DFT results

* V2Ru3Ir3 (R-3m), +3.6% shear strain between [0001] and [11-20]: HSE energy relative to the unstrained cell 8.437 meV/atom, shear stress 5.825 GPa
* orthorhombic Cd₂Li₂TlRbTe₄ (No. 21): MN12-SX (remark: doubtful) hole mass (harmonic mean over directions) 0.565 m_e
* orthorhombic Al₂AgAu₆ (No. 69): HSE volume 16.9 Å³/atom
* trigonal MnScCsCl₆ (No. 149): PET-OMat-S (machine-learned potential) (remark: without LO-TO splitting) highest zone-center phonon 302 cm-1
* orthorhombic InSbTe₂ (No. 74): r²SCAN formation energy -0.19 eV/atom
* orthorhombic SnZnO₂ (No. 74): rVV10 formation energy -1.28 eV/atom
* monoclinic Sn₃Ni₃In (No. 8): HSE (remark: doubtful: it includes the strain energy of another functional's geometry) formation energy -0.25 eV/atom
* hexagonal Al₃NiCoIrZr₃ (No. 174): r2SCAN+rVV10 computed band gap 0.00 eV
* cubic double perovskite strontium aluminum tantalate: HLE17 (remark: doubtful) hole mass (harmonic mean over directions) 1.322 m_e
* La2LuAlO6 (I4/m): GGA-PBEsol electron effective mass 0.74 m_e
* monoclinic Al₂GaIn₃As₆ (No. 8), biaxial ε_∥ = +2.4%, (001) plane: TPSS onset of strong absorption (10 per μm) 1.653 eV, reflectance at 589 nm 42.21 %, refractive index at 589 nm 4.182, extinction coefficient at 589 nm 1.447, refractive index at 193 nm 1.024, extinction coefficient at 193 nm 2.361
* orthorhombic AlCuSSe (No. 24): HSE computed band gap 2.67 eV
* orthorhombic lead chloride, [010], [100] shear strain component = +2.25%: LDA computed smallest direct gap 3.750 eV [experimental value: PbCl2 (Pnma): band gap 4.86 eV (probably a direct gap, at an unstated temperature, from optical spectra, on microcrystals embedded in NaCl)]
* rhombohedral Mn₃Mg₂S₂Te₃ (No. 160): HSE computed band gap 1.45 eV
* tetragonal AlCu₄Sc₅ (No. 123), [100] axis strained uniaxially by +4.5%: r²SCAN density of states within about 0.2 eV of the Fermi level 0.657 states/eV per atom, energy relative to the unstrained cell 8.163 meV/atom, uniaxial stress, positive in tension 3.154 GPa
* tetragonal InPd₂Ti (No. 123): MACE-MPA-0 (machine-learned potential) elastic constant C44 41.14 GPa, Poisson's ratio (Hill average) 0.361
* trigonal Al₂TeO₆ (No. 162): GGA-PBEsol (remark: without LO-TO splitting) highest zone-center phonon 749 cm-1
* rhombohedral Pb₂TiLiO₆ (No. 146): GGA-PBEsol formation energy -1.75 eV/atom
* SnPtSSe3 (Pm): LDA (remark: doubtful: it includes the strain energy of another functional's geometry) formation energy -0.41 eV/atom
* trigonal Ta₂Li₂SeTe₃ (No. 156), at 1 GPa: WC computed smallest direct gap 0.865 eV
* orthorhombic Sr₃BaO₄ (No. 65): r²SCAN hole mass (harmonic mean over directions) 1.232 m_e
* orthorhombic plutonium (No. 70): TASK density of states within about 0.2 eV of the Fermi level 1.916 states/eV per atom, mean Fermi velocity 2.669 10⁵ m/s
* trigonal In₄B₂P₃As₃ (No. 156): r²SCAN formation energy 0.01 eV/atom
* orthorhombic Fe₃Re₁₃ (No. 38), same cell size and shape as Mn₁₃Fe₃: r²SCAN density of states within about 0.4 eV of the Fermi level 0.702 states/eV per atom
* hexagonal GaInNb₄C₂ (No. 187), biaxial ε_∥ = -1.6%, (0001) plane: PET-MAD-S 1.6 (machine-learned potential) volume 14.9 Å³/atom
* tetragonal ZnIr₃W₂ (No. 123): LDA volume 14.1 Å³/atom
* trigonal In₂AgAu (No. 156): GGA-PBEsol volume 20.7 Å³/atom
* orthorhombic CdAg₂GeSe₂Te₂ (No. 42): GGA-PBEsol formation energy -0.16 eV/atom
* monoclinic TlKO (No. 12), [100] axis strained uniaxially by -0.8%: vdW-DF hole mass (harmonic mean over directions) 2.054 m_e, energy relative to the unstrained cell 0.136 meV/atom, uniaxial stress, positive in tension -0.208 GPa
* cubic GaNbF₃ (No. 221): HSE (remark: doubtful: a missing or small moment may come from starting with too little spin, or none) density of states within about 0.4 eV of the Fermi level 0.953 states/eV per atom
* tetragonal Pt₅Co₄ (No. 139): r²SCAN volume 13.6 Å³/atom
* monoclinic Mo₂W₂SeTe₇ (No. 8), biaxial ε_∥ = +1%, (100) plane: HSE computed smallest direct gap 1.172 eV